Simulation summary

evGW0 gives C4MgNa2 (P-4m2) a calculated energy band gap of 7.19 eV.
r2SCAN+rVV10 gives Br7GaPt2 (C2/m) a calculated energy band gap of 1.37 eV.
HSE06 predicts that HfOSe (R-3m) has a calculated energy band gap of 2.35 eV.
r2SCAN predicts that BaMo2O6Sr (P4/mmm) has a calculated energy band gap of 0.00 eV.
HSE06 predicts that F6NS2Sb (C2/m) has a calculated energy band gap of 3.07 eV.
r2SCAN predicts that Cs2LiLaAs2 (Ibam) has a calculated energy band gap of 1.44 eV.
r2SCAN0 gives B2 caesium chloride a calculated energy band gap of 7.72 eV. Experiment gives it a band gap of 8.3 eV (CsCl type, mostly low-temperature values).
HSE06 gives B1 strontium monotelluride a calculated energy band gap of 2.44 eV. Measurements on it find a smallest direct gap of 3.6 eV (optical spectroscopy).
PBE gives Mo2Ni3Ga2B2 (Cmmm) a calculated energy band gap of 0.00 eV.
HSE06 predicts that YAgSn2Se4 (Cmmm) has a calculated energy band gap of 0.00 eV.
r2SCAN+rVV10 gives FeTlAs (Pmm2) a calculated energy band gap of 0.00 eV.
DD-r2SCANH with spin-orbit coupling gives Ba2OTe (P4/nmm) a calculated energy band gap of 3.07 eV. Measurements on it find an optical gap of 2.93 eV (for light polarised perpendicular to c, at an unstated temperature, by optical absorption, on a thin flake of a single crystal).